{"compound": "Mg2YbSb2", "space_group": "P-3m1", "system": "biaxially strained by +1.5% in the (0001) plane", "method": "r2SCAN", "lowest optical phonon at the zone centre (negative if imaginary) [cm⁻¹]": 79.40}
{"compound": "YLaCl6", "space_group": "P-6", "system": "+1% biaxial strain in the (0001) plane", "method": "PBEsol", "volume [Å³ per atom]": 24.5}
{"compound": "Nb3SnPb2O9", "space_group": "P-3m1", "system": "uniaxially strained by -2% along [11-20]", "method": "PBEsol", "lattice constant c [Å]": 7.044, "density [g/cm³]": 8.071, "mean distance to the nearest neighbour [Å]": 2.174, "shortest distance from O to its first shell of neighbours [Å]": 2.015, "longest distance from O to its first shell of neighbours [Å]": 2.021, "mean transverse strain [%]": 0.956}
{"compound": "2H-Si", "method": "B3PW91", "theoretical band gap [eV]": 1.76, "expt.": "band gap = 1.2 eV (4-layer polytype, optical transmission)"}
{"compound": "Ti2NbVSe8", "space_group": "Pmmm", "method": "PBEsol", "density [g/cm³]": 5.581, "mean distance to the nearest neighbour [Å]": 2.467, "lattice constant a [Å]": 3.408, "lattice constant b [Å]": 8.688, "lattice constant c [Å]": 8.756, "mean distance from the Se site to its 3 nearest neighbours [Å]": 2.504}
{"compound": "GaInCu2Se4", "space_group": "I-4", "system": "biaxially strained by +1.5% in the (001) plane", "method": "CHGNet 0.3.0 (machine-learned potential)", "energy relative to the unstrained cell [meV/atom]": 0.896, "mean in-plane stress, positive in tension [GPa]": 0.438}
{"compound": "Pb2ZrSnO6", "space_group": "Amm2", "method": "MACE-MPA-0 (machine-learned potential)", "volume [Å³ per atom]": 14.8}
{"compound": "Sn2AuCu3Ag2", "space_group": "Pm", "system": "biaxially strained by +1% in the (001) plane", "method": "LDA", "lattice constant a [Å]": 5.001, "lattice constant b [Å]": 4.502, "lattice constant c [Å]": 5.602, "density [g/cm³]": 11.07, "mean distance to the nearest neighbour [Å]": 2.719, "shortest distance from Cu to its first shell of neighbours [Å]": 2.672}
{"compound": "SnNBr", "system": "freestanding sheet", "method": "PBE", "electron affinity [eV]": 4.96}
{"compound": "MnS2", "space_group": "Pnnm", "method": "SCAN", "net moment [μB per atom]": 0.00}
{"compound": "ZnCdMg2Te4", "space_group": "Cm", "method": "PBE", "hole mass (harmonic mean over directions) [m_e]": 0.348}
{"compound": "rock-salt ZnO", "space_group": "Fm-3m", "system": "-2% biaxial strain in the (111) plane", "method": "PBE", "theoretical band gap [eV]": 0.75, "expt.": "unstrained ZnO (P63mc): band gap = 3.2 eV (300 K)"}